Simulation summary

Calculations on AsSb$_3$Se$_3$Te$_3$ in #8 with optB88-vdW yield a volume of 30.4 Å³/atom.
Calculations on ordered Zr$_{0.25}$Ti$_{0.75}$O$_2$ in #8 (P = 20 GPa) with GFN1-xTB (tight binding) yield a volume of 9.3 Å³/atom.
Calculations on SnGeSi2O8 in C2 (+3% biaxial strain in the (001) plane) with DFT (PBE) yield a volume of 17.1 Å³/atom.
With MACE-MPA-0 (machine-learned potential), we obtain for ordered MgS$_{0.5}$Se$_{0.5}$ in #156 a volume of 25.2 Å³/atom.
With DFT (LDA), we obtain for GeSn$_2$ in #119 a volume of 29.1 Å³/atom.
With PET-MAD-S 1.6 (machine-learned potential), we obtain for Zr2Ni in I4/mcm (at 3 GPa) a volume of 18.0 Å³/atom. In experiments on Zr2Ni (I4/mcm) at ambient pressure, the volume is 18.47 Å³/atom (diffraction).
Calculations on Heusler NbRu$_2$Al with PET-MAD-S 1.6 (machine-learned potential) yield a volume of 14.6 Å³/atom. Experiment gives NbRu2Al (Fm-3m) a volume of 14.43 Å³/atom (diffraction).
Calculations on 4H-SiC ((0001)-plane biaxial strain: +1.5%) with Vashishta (force field) yield a volume of 10.5 Å³/atom. Measurements on unstrained SiC (R3m) find a volume of 10.36 Å³/atom (diffraction).